Calculated properties

- B33 ZrPd: r2SCAN meta-GGA B_0 147 GPa
- CaTe3O8 [C2/c], temperature: 300, mass of: Ca, mass: 87.6: Boltzmann equation in r2SCAN, with Ca's mass set to 87.6 average lattice thermal conductivity at 300 K (BTE, r2SCAN) with the atomic mass of one element changed 3.93 W/m·K, largest principal value of the r2SCAN BTE lattice thermal conductivity tensor at 300 K with the mass of one element artificially altered 5.50 W/m·K, lattice thermal conductivity along the least conductive direction at 300 K (BTE, r2SCAN, one element's atomic mass modified) 2.71 W/m·K, ratio of maximum to minimum directional lattice thermal conductivity at 300 K from the Boltzmann transport equation with r2SCAN and an altered atomic mass for one element 2.03, mean phonon thermal conductivity of the isotopically pure crystal at 300 K from the Boltzmann transport equation in r2SCAN, with the mass of one element altered 3.97 W/m·K, mean relative phonon linewidth at 300 K (BTE, r2SCAN, one element's mass changed) 1.69 %
- InGa3O6 [Cm]: Meep, on r2SCAN with the gap of HSE06 extinction ratio of the wire-grid polarizer at 193 nm 8.9 dB, optical transmittance of the wire grid at a wavelength of 193 nm 58 %
- AgHg2AlTe4 [I-42m], temperature: 300, bands: hse06, carriers: electrons, doping: 19: AMSET (r2SCAN's bands fitted to HSE06's, without spin-orbit coupling) n-type carrier mobility at 300 K computed with AMSET 622 cm2/V·s, second-best-axis μ_n at 300 K computed with AMSET 629 cm2/V·s, relative contribution of polar optical phonons to electron scattering in the pure crystal at 300 K 98 %, polar optical phonon scattering rate of electrons in the pure crystal at 300 K 33.1 per ps, electron mobility at n = 10¹⁹ cm⁻³ and 300 K (AMSET) 883 cm2/V·s, σ (AMSET, n_e = 10¹⁹ cm⁻³, T = 300 K) 1415 S/cm
- MgHfN2 [R-3m]: r2SCAN+rVV10 average volume per atom 11.1 Å3/atom
- CuAlTe2 [I-42d]: HSE06 hybrid DFT average volume per atom 27.7 Å3/atom
- RuNbO4 [I41md]: r2SCAN meta-GGA mass density 6.39 g/cc, decomposition energy (negative if stable) 18 meV atom⁻¹, E_coh 6.13 eV/atom, electronic density of states at the Fermi level N(E_F) 0.11 per eV per atom
- AgInSnS4 [P4122], carriers: both: HSE06 with spin-orbit coupling where it matters, over all directions average electron effective mass 0.16 m_e
- HgC4F6 [P-1]: optB86b-vdW magnetization M 0.00 Bohr magnetons per atom
- Li3MgGe [Cmcm]: r2SCAN+rVV10 spin polarization of the current (negative for minority spin) 0.00 %, rms Fermi velocity 6.82 10⁵ m/s, lowest Drude plasma frequency in any crystal direction 3.27 eV, ρ × λ 25.8 10⁻¹⁶ Ω m², minimum ρλ over the transport axes 23.6 10⁻¹⁶ Ω m², ρ × λ (worst-case axis) 30.3 10⁻¹⁶ Ω m²
- TcFe6Ge [Cmmm], (0 0 1) face: r2SCAN meta-GGA surface energy 1.95 J/m^2
- yttrium oxytelluride [I4/mmm], start: r²SCAN: GW (G₀W₀@r2SCAN) calculated energy gap 2.27 eV
- LiZn3GaS5 [P1]: r2SCAN+rVV10 B_0 66 GPa
- Li2ZnSiTe4 [I-42m]: r2SCAN meta-GGA G 14 GPa, Young's modulus E 37 GPa
- Li2NiIn [F-43m], (1 0 0) face, NSP calculation: r2SCAN+rVV10 surface energy 1.19 J/m^2
- MgPd3Sn [C2/c]: r2SCAN meta-GGA rms Fermi velocity 8.75 10⁵ m/s, a-axis plasma energy ħω_p 6.46 eV, plasma frequency for light polarized along b 4.70 eV, c-axis plasma energy ħω_p 7.00 eV
- orthorhombic aluminum molybdate: r2SCAN with independent particles and HSE06's gap, at long wavelengths independent-particle birefringence Δn in the long-wavelength limit 0.007, static refractive index in the independent-particle approximation 1.88
- dysprosium formate [R3m]: r2SCAN+rVV10 ΔE_f -1.58 eV/atom
- phoenicochroite (lead chromate oxide), compare: mixture: GGA-PBEsol GGA-PBEsol bandgap E_g 1.60 eV; vs experiment: Pb2CrO5 (C2/m): band gap = 2.4 eV (film, spectral photoconductivity)
- AgPO4 [C2/c]: r2SCAN meta-GGA ε_elec from r2SCAN 5.42
- La4Rh3Si [Pmm2]: r2SCAN meta-GGA ΔE_f -0.78 eV/atom
- B2 ScZn [Pm-3m]: GGA-PBEsol mass density 5.09 g/cc, decomposition energy (negative if stable) -54 meV atom⁻¹, electronic density of states at the Fermi level N(E_F) 0.99 per eV per atom
- AuCrTe4 [P2/m]: r2SCAN+rVV10 magnetization M 0.00 Bohr magnetons per atom
- MnBe2 [P63/mmc]: r2SCAN meta-GGA mass density 4.32 g/cc, decomposition energy (negative if stable) -116 meV atom⁻¹, E_coh 3.85 eV/atom, electronic density of states at the Fermi level N(E_F) 0.19 per eV per atom; vs experiment: density = 4.494 g/cm³ (X-ray density)
- D03 Fe3Co [Fm-3m]: r2SCAN, Reuss's bound at 300 K B_R (300 K, r2SCAN) 186.1 GPa
- ScSnO2 [R-3m], (0001) surface: r2SCAN meta-GGA electron work function 2.98 eV
- caesium selenide [Pnma]: a photodiode's simulation (drift-diffusion, with HSE06's gap and AMSET on r2SCAN's bands) PD bandwidth 1.65 GHz, bandwidth-efficiency product 1.65 GHz, saturation photocurrent per unit area 141.3 A/cm², quantum efficiency η at λ = 355 nm 100 %
- Sc2GeI2 [R-3m]: r2SCAN+rVV10 a-axis lattice thermal conductivity at 300 K (r2SCAN, phonon BTE) 8.07 W/m·K, component of the lattice thermal conductivity tensor along b at 300 K (DFT-r2SCAN, BTE) 8.07 W/m·K, c-axis κ_lat at 300 K from first-principles Boltzmann transport (r²SCAN) 0.89 W/m·K, phonon mean free path at 50% cumulative lattice thermal conductivity at 300 K (BTE, r2SCAN) 48.6 nm, mean κ_lat at 300 K with no phonon–isotope scattering (r2SCAN phonon BTE) 5.70 W/m·K, four-phonon scattering fraction for heat-carrying modes at 300 K from the Boltzmann transport equation with r2SCAN 5.9 %
- Na3B3As2O9 [P21/c]: r2SCANh calculated energy gap 5.12 eV
- PrAuIn [P-62m]: r2SCAN meta-GGA B_0 83 GPa
- CsYHgSe3 [Cmcm]: HSE06 hybrid DFT magnetization M 0.00 Bohr magnetons per atom
- Sc2Nb [C2/m]: r2SCAN meta-GGA G 39 GPa, Young's modulus E 101 GPa